Calculated properties

Hf4MoGe3 in C2/c by DFT (r2SCAN) => density of states within about 0.4 eV of the Fermi energy 0.484 states/eV per atom
ZrTa2C(100) in Cmmm, slab thickness = 7.2 Å by r2SCAN+rVV10 => WF 4.50 eV
Cr2Se2ClI in Pmm2 by revTPSS => highest spin moment of any atom 3.041 μ_B
Al2O3 in Pbcn, Pb substituting for Al, 1 in 16 by AM05 => total magnetic moment per cell 0.926 μ_B, highest spin moment of any atom 0.267 μ_B
VNiGa in P-6m2 by DFT (PBEsol) => elastic constant C13 111.8 GPa, elastic constant C33 261.5 GPa, elastic constant C44 64.24 GPa, Hill-averaged Poisson ratio 0.319, aggregate compressional wave velocity V_P 5.973 km/s, transverse acoustic velocity v_T in polycrystalline form 3.077 km/s
copper metasilicate in Pmma, Sn_{Si} defect, on 1 of 6 sublattice sites by BEEF-vdW (remark: not the ground state; doubtful: it relaxed to a cell whose proportions differ from the given one's by over 8%) => calculated widest gap in the density of states around E_F 0.905 eV, calculated ε(lowest unoccupied) − ε(highest occupied) 0.000 eV [experiment: undoped CuSiO3 (dehydrated dioptase, R-3): band gap = 3.52 eV (powder, 300 K, UV-VIS reflectance)]
Ca4HfPtO8 in P2/m by DFT (r2SCAN) => bulk modulus K 136 GPa
Zr2VTe6, atomically thin sheet by DFT-LDA => density of states within about 0.4 eV of the Fermi energy 0.628 states/eV per atom, spin polarization around the Fermi energy 21.75 %, highest spin moment of any atom 0.788 μ_B
ZrAgAl(100) in Cmcm, slab thickness = 9.3 Å by PET-OMAD-S (machine-learned potential) => E_surf 1.65 J/m²
SrNiSi2 in R-3m, As_{Si} defect, on 1 of 16 sublattice sites by DFT (r2SCAN) => density of states within about 0.4 eV of the Fermi energy 0.309 states/eV per atom
MgV4O10 in P-1, W substituting for V (4-fold site), 1 in 8 by r2SCAN0 (remark: doubtful) => calculated widest gap in the density of states around E_F 3.210 eV
Ba2RuInO6 in Fm-3m, Hg substituting for In, 1 in 4 by DFT-LDA (remark: not the ground state; doubtful) => calculated widest gap in the density of states around E_F 0.201 eV, calculated ε(lowest unoccupied) − ε(highest occupied) 0.000 eV
Sr2PtPd3Ga4 in P-4m2, Pb_{Ga} defect (site 1 of 3), on 1 of 16 sublattice sites by r2SCAN+SOC => density of states within about 0.4 eV of the Fermi energy 0.475 states/eV per atom
CaAu8Al4 in C2/m, Al_{i}[0] defect, 26 atoms per supercell by hybrid DFT (HSE06) => density of states within about 0.4 eV of the Fermi energy 0.256 states/eV per atom
Ir2Si(100) in Pnma, slab thickness = 10.5 Å by DFT (PBEsol) => density of states within about 0.2 eV of the Fermi energy 0.713 states/eV per atom
Hg3STe2(100) in Imm2, slab thickness = 6.7 Å by hybrid DFT (HSE06) => electron affinity 4.09 eV
CaPdPtGe2 in Cmme, In_{Ge} defect (5-fold site), on 1 of 12 sublattice sites by DFT (PBEsol) => density of states within about 0.4 eV of the Fermi energy 0.471 states/eV per atom
Ba3V2O8 in R-3m, Hf substituting for V, 1 in 4 by GW (G0W0@r2SCAN) => calculated widest gap in the density of states around E_F 4.075 eV, calculated ε(lowest unoccupied) − ε(highest occupied) 1.852 eV [experiment: undoped Ba3V2O8 (R-3m): band gap = 3.8 eV (powder, diffuse reflectance)]
Ti3SnC in P4/mbm by PET-MAD-S 1.6 (machine-learned potential) (remark: doubtful) => Voigt–Reuss–Hill shear modulus 55.53 GPa, isotropic Young's modulus in the Voigt–Reuss–Hill (VRH) scheme 147.3 GPa, elastic constant C11 233.3 GPa, elastic constant C12 95.24 GPa, elastic constant C13 95.91 GPa, elastic constant C33 232.2 GPa
Zr2Se3Te, neutral Se vacancy (site 3 of 3) in a sheet, 24-atom cell by hybrid DFT (HSE06) => calculated widest gap in the density of states around E_F 1.309 eV, calculated ε(lowest unoccupied) − ε(highest occupied) 0.161 eV
Y2Pt6Si in C2/m, (110) surface, 9.5 Å film by DFT (PBEsol) => E_surf 1.99 J/m²
Mg5Sc3 in I4/mmm by DFT (r2SCAN) => a-axis lattice constant 5.058 Å, lattice constant c 14.32 Å
Ti4InGa in C2/m by r2SCAN+SOC => density of states within about 0.2 eV of the Fermi energy 0.736 states/eV per atom
Cr2TeO6, film, in (001) orientation,, around 9 angstroms thick, outermost oxygen swapped out for selenium by DFT (r2SCAN) => WF 4.88 eV